## orthorhombic W2MoSi6(001) surface (space group Fmmm, #69), 20.4 Å thick film
DFT-PBEsol results
work function: 4.4 eV

## orthorhombic HfTaNbC3(010) surface (space group Imm2, #44), 9.0 Å thick film
DFT-PBE results
work function: 3.5 eV

## petříčekite (CuSe2), (010) surface, 9.3 Å thick film
r²SCAN+rVV10 results
work function: 5.3 eV

## rhombohedral W3Re(0001) surface (space group R-3m, #166), 3.6 Å thick film
DFT-r2SCAN results
work function: 4.5 eV

## MnNi2Si (space group Fm-3m), (110) surface, 4.0 Å film
DFT-PBE results
work function: 4.3 eV

## WP2 (space group C2/m), (100) surface, 3.7 Å film
DFT-PBE results
work function: 4.7 eV

## trigonal TaNbCN(11-20) surface (space group P3m1, #156), 9.0 Å thick film
DFT-PBEsol results
work function: 4.2 eV

## NiCu2 (space group Fm-3m), (111) surface, 19.0 Å film
DFT-PBE results
work function: 5.0 eV

## BaPtSi, slab model of the (001) surface, thickness ≈ 10 Å, indices referred to the ordered cell
DFT-PBE results
work function: 3.0 eV

## YSb, slab model of the (001) surface, around 9 angstroms thick, outermost yttrium swapped out for scandium
DFT-HSE06 results
remark: doubtful: this k-mesh is coarse for a metal
work function: 4.3 eV

## monoclinic CoCu4(100) surface (space group C2/m, #12), 7.3 Å thick film
DFT-PBEsol results
work function: 4.8 eV

## orthorhombic MnP(001) surface (space group Pnma, #62), 11.6 Å thick film
DFT-PBE results
remark: doubtful
work function: 5.2 eV

## monoclinic NbAsP(100) surface (space group C2/m, #12), 7.9 Å thick film
DFT-PBEsol results
work function: 3.8 eV

## tetragonal Pt2AgZn(110) surface (space group P4/mmm, #123), 6.1 Å thick film
DFT-PBE results
work function: 4.9 eV

## 3R-TaS2, two-dimensional structure, 2-layer
optB88-vdW results
work function: 6.2 eV
experiment: TaS2 (P63/mmc): work function = 5.6 eV

## L12 LaPd3(111) surface (space group Pm-3m, #221), 4.9 Å thick film
DFT-r2SCAN results
work function: 3.3 eV